compound & space group & case & method & remark & maximum zone-center phonon frequency (no LO-TO splitting) [cm⁻¹] & measured \\
\hline
Hf2GaPb3 & P-4m2 & at 3 GPa & HSE06 hybrid DFT & without LO-TO splitting & 157 & - \\
ScAlN₂ & No. 26 & - & DFT (PBEsol) & without LO-TO splitting & 745 & - \\
Li₂AcInSe₃S & No. 8 & - & PET-OMat-S+D3(BJ) (machine-learned potential) & without LO-TO splitting & 377 & - \\
MnAlSn & No. 107 & - & r2SCAN meta-GGA & without LO-TO splitting & 375 & - \\
Zn₄SSe₂Te & No. 115 & - & DFT (PBEsol) & without LO-TO splitting & 284 & - \\
Al2NP & Pmn21 & - & PET-OMAD-S (machine-learned potential) & without LO-TO splitting & 621 & - \\
Hf2SnSSe5 & Cm & +3% uniaxial strain along [010], other dimensions held & PET-OMat-S+D3(BJ) (machine-learned potential) & without LO-TO splitting & 284 & - \\
BiSb₃Te₆ & No. 160 & - & r2SCAN+rVV10 & without LO-TO splitting & 171 & - \\
2H-BaNiO3 & P63/mmc & +0.75% biaxial strain in the (10-10) plane & DFT (PBEsol) & without LO-TO splitting & 634 & - \\
Nb2Pd & P4/nmm & at 2 GPa & CHGNet 0.3.0 (machine-learned potential) & without LO-TO splitting & 162 & - \\
Zr₂AgCu & No. 123 & - & HSE06 hybrid DFT & without LO-TO splitting & 175 & - \\
CdMnS2 & Pmm2 & - & MACE-MPA-0 (machine-learned potential) & not the ground state; without LO-TO splitting & 285 & - \\
PdCuGa₂ & No. 123 & - & MACE-MPA-0 (machine-learned potential) & without LO-TO splitting & 181 & - \\
Pt₂AgAu & No. 10 & +2% biaxial strain in the (001) plane, other dimensions held & HSE06 hybrid DFT & without LO-TO splitting & 177 & - \\
ZnCdSe₂ & No. 123 & - & WC & without LO-TO splitting & 188 & - \\
NO2 & Im-3 & at 1 GPa & PET-MAD-S 1.6+D3(BJ) (machine-learned potential) & without LO-TO splitting & 1789 & NO2 (Im-3) at ambient pressure: highest zone-centre phonon 1724 cm⁻¹ (Raman) \\
MgZrPd₂ & No. 225 & - & BEEF-vdW & without LO-TO splitting & 248 & - \\
orthorhombic tungsten diphosphide & - & - & r2SCAN meta-GGA & without LO-TO splitting & 545 & highest zone-centre phonon 550 cm⁻¹ (single crystal, Raman scattering) \\
SrAgBi & No. 109 & - & PET-OMat-S (machine-learned potential) & without LO-TO splitting & 139 & - \\
SrAsH & P21/m & +1.6% biaxial strain in the (010) plane, other dimensions held & HSE06 hybrid DFT & without LO-TO splitting & 2004 & - \\
lithium peroxide & No. 187 & - & r2SCAN meta-GGA & without LO-TO splitting & 841 & LiO (P63/mmc): highest zone-centre phonon 790 cm⁻¹ (powder, Raman) \\
Mo₂Ni & No. 140 & on the lattice of Ta2Ni & PET-OMat-S (machine-learned potential) & without LO-TO splitting & 300 & - \\
Li₃AgCl₄ & No. 160 & - & r2SCAN meta-GGA & without LO-TO splitting & 419 & - \\
Zr3W2 & I4/mmm & on the lattice of Ta3W2 & r2SCAN meta-GGA & without LO-TO splitting & 244 & - \\